{"compound": "MnCrO4 (manganese(II) chromate)", "space_group": "Cmcm", "method": "r2SCAN+U", "max. phonon frequency [cm⁻¹]": 974, "zone-center wavenumber νLO of the highest longitudinal mode [cm⁻¹]": 974, "mean phonon frequency [cm⁻¹]": 393, "Debye temperature ΘD based on the mean phonon frequency ⟨ω⟩ [K]": 754, "maximum phonon gap width Δω_max [cm⁻¹]": 346, "ZPE [meV atom⁻¹]": 73.1}
{"compound": "Ag2MgSnS4", "space_group": "P-42m", "method": "r2SCAN meta-GGA", "max. phonon frequency [cm⁻¹]": 370, "zone-center wavenumber νLO of the highest longitudinal mode [cm⁻¹]": 370, "mean phonon frequency [cm⁻¹]": 186, "Debye temperature ΘD based on the mean phonon frequency ⟨ω⟩ [K]": 357, "maximum phonon gap width Δω_max [cm⁻¹]": 22, "ZPE [meV atom⁻¹]": 34.7}
{"compound": "In4Se3", "space_group": "Pnnm", "method": "r2SCAN+rVV10", "max. phonon frequency [cm⁻¹]": 223, "zone-center wavenumber νLO of the highest longitudinal mode [cm⁻¹]": 223, "mean phonon frequency [cm⁻¹]": 109, "Debye temperature ΘD based on the mean phonon frequency ⟨ω⟩ [K]": 209, "maximum phonon gap width Δω_max [cm⁻¹]": 13, "ZPE [meV atom⁻¹]": 20.3, "expt.": "Debye temperature 198 K (from elastic constants, ultrasonic pulse-echo)"}
{"compound": "SnC2O4", "space_group": "C2/c", "method": "r2SCAN+rVV10", "max. phonon frequency [cm⁻¹]": 1721, "zone-center wavenumber νLO of the highest longitudinal mode [cm⁻¹]": 1721, "mean phonon frequency [cm⁻¹]": 581, "Debye temperature ΘD based on the mean phonon frequency ⟨ω⟩ [K]": 1114, "maximum phonon gap width Δω_max [cm⁻¹]": 425, "ZPE [meV atom⁻¹]": 108.0}
{"compound": "NaVO2F2", "space_group": "P2_1", "method": "r2SCAN meta-GGA", "max. phonon frequency [cm⁻¹]": 1095, "zone-center wavenumber νLO of the highest longitudinal mode [cm⁻¹]": 1093, "mean phonon frequency [cm⁻¹]": 341, "Debye temperature ΘD based on the mean phonon frequency ⟨ω⟩ [K]": 654, "maximum phonon gap width Δω_max [cm⁻¹]": 121, "ZPE [meV atom⁻¹]": 63.4}
{"compound": "MnP2O8", "space_group": "C2/c", "method": "r2SCAN+U", "max. phonon frequency [cm⁻¹]": 1256, "zone-center wavenumber νLO of the highest longitudinal mode [cm⁻¹]": 1230, "mean phonon frequency [cm⁻¹]": 527, "Debye temperature ΘD based on the mean phonon frequency ⟨ω⟩ [K]": 1010, "maximum phonon gap width Δω_max [cm⁻¹]": 142, "ZPE [meV atom⁻¹]": 97.9}
{"compound": "BaPH", "space_group": "R3m", "method": "r2SCAN meta-GGA", "max. phonon frequency [cm⁻¹]": 2219, "zone-center wavenumber νLO of the highest longitudinal mode [cm⁻¹]": 2215, "mean phonon frequency [cm⁻¹]": 436, "Debye temperature ΘD based on the mean phonon frequency ⟨ω⟩ [K]": 835, "maximum phonon gap width Δω_max [cm⁻¹]": 1683, "ZPE [meV atom⁻¹]": 81.0}
{"compound": "BaSrSi", "space_group": "Pnma", "method": "r2SCAN meta-GGA", "max. phonon frequency [cm⁻¹]": 235, "zone-center wavenumber νLO of the highest longitudinal mode [cm⁻¹]": 235, "mean phonon frequency [cm⁻¹]": 114, "Debye temperature ΘD based on the mean phonon frequency ⟨ω⟩ [K]": 218, "maximum phonon gap width Δω_max [cm⁻¹]": 39, "ZPE [meV atom⁻¹]": 21.1}
{"compound": "CoVO3", "space_group": "P-1", "method": "r2SCAN+U", "max. phonon frequency [cm⁻¹]": 772, "zone-center wavenumber νLO of the highest longitudinal mode [cm⁻¹]": 771, "mean phonon frequency [cm⁻¹]": 371, "Debye temperature ΘD based on the mean phonon frequency ⟨ω⟩ [K]": 711, "maximum phonon gap width Δω_max [cm⁻¹]": 0, "ZPE [meV atom⁻¹]": 68.9}
{"compound": "Cs2Li3I5", "space_group": "C2/m", "method": "r2SCAN+rVV10", "max. phonon frequency [cm⁻¹]": 334, "zone-center wavenumber νLO of the highest longitudinal mode [cm⁻¹]": 334, "mean phonon frequency [cm⁻¹]": 111, "Debye temperature ΘD based on the mean phonon frequency ⟨ω⟩ [K]": 214, "maximum phonon gap width Δω_max [cm⁻¹]": 78, "ZPE [meV atom⁻¹]": 20.7}
{"compound": "Ba2HfSe2S2", "space_group": "I4/mmm", "method": "r2SCAN+rVV10", "max. phonon frequency [cm⁻¹]": 460, "zone-center wavenumber νLO of the highest longitudinal mode [cm⁻¹]": 413, "mean phonon frequency [cm⁻¹]": 137, "Debye temperature ΘD based on the mean phonon frequency ⟨ω⟩ [K]": 264, "maximum phonon gap width Δω_max [cm⁻¹]": 121, "ZPE [meV atom⁻¹]": 25.6}
{"compound": "ThRhGa", "space_group": "P-62m", "method": "r2SCAN meta-GGA", "max. phonon frequency [cm⁻¹]": 210, "mean phonon frequency [cm⁻¹]": 115, "Debye temperature ΘD based on the mean phonon frequency ⟨ω⟩ [K]": 221, "maximum phonon gap width Δω_max [cm⁻¹]": 20, "ZPE [meV atom⁻¹]": 21.4, "specific heat capacity at constant volume cV (T = 298 K) [J g⁻¹ K⁻¹]": 0.180}
{"compound": "AlB2-type magnesium diboride", "space_group": "P6/mmm", "method": "r2SCAN meta-GGA", "max. phonon frequency [cm⁻¹]": 817, "mean phonon frequency [cm⁻¹]": 486, "Debye temperature ΘD based on the mean phonon frequency ⟨ω⟩ [K]": 932, "maximum phonon gap width Δω_max [cm⁻¹]": 0, "ZPE [meV atom⁻¹]": 90.3, "specific heat capacity at constant volume cV (T = 298 K) [J g⁻¹ K⁻¹]": 1.05, "expt.": "Debye temperature 1050 K (fitted between 20 and 50 K, from the heat capacity's T³ term, on a powder)"}
{"compound": "rock-salt AgBr", "space_group": "Fm-3m", "method": "r2SCAN meta-GGA", "max. phonon frequency [cm⁻¹]": 130, "zone-center wavenumber νLO of the highest longitudinal mode [cm⁻¹]": 127, "mean phonon frequency [cm⁻¹]": 75, "Debye temperature ΘD based on the mean phonon frequency ⟨ω⟩ [K]": 144, "maximum phonon gap width Δω_max [cm⁻¹]": 0, "ZPE [meV atom⁻¹]": 13.9, "expt.": "zone-centre LO phonon 138 cm⁻¹ (NaCl type), Debye temperature 140 K (calorimetric, fit at T near theta/2)"}
{"compound": "La2Ni2In", "space_group": "P4/mbm", "method": "r2SCAN meta-GGA", "max. phonon frequency [cm⁻¹]": 146, "mean phonon frequency [cm⁻¹]": 91, "Debye temperature ΘD based on the mean phonon frequency ⟨ω⟩ [K]": 175, "maximum phonon gap width Δω_max [cm⁻¹]": 0, "ZPE [meV atom⁻¹]": 16.9, "specific heat capacity at constant volume cV (T = 298 K) [J g⁻¹ K⁻¹]": 0.240, "expt.": "Debye temperature 226 K (tetragonal Mo2FeB2 type, single crystal, calorimetric, specific heat)"}
{"compound": "pyrite-type CdS2", "space_group": "Pa-3", "method": "r2SCAN meta-GGA", "max. phonon frequency [cm⁻¹]": 498, "mean phonon frequency [cm⁻¹]": 193, "Debye temperature ΘD based on the mean phonon frequency ⟨ω⟩ [K]": 370, "maximum phonon gap width Δω_max [cm⁻¹]": 244, "ZPE [meV atom⁻¹]": 35.9, "specific heat capacity at constant volume cV (T = 298 K) [J g⁻¹ K⁻¹]": 0.386}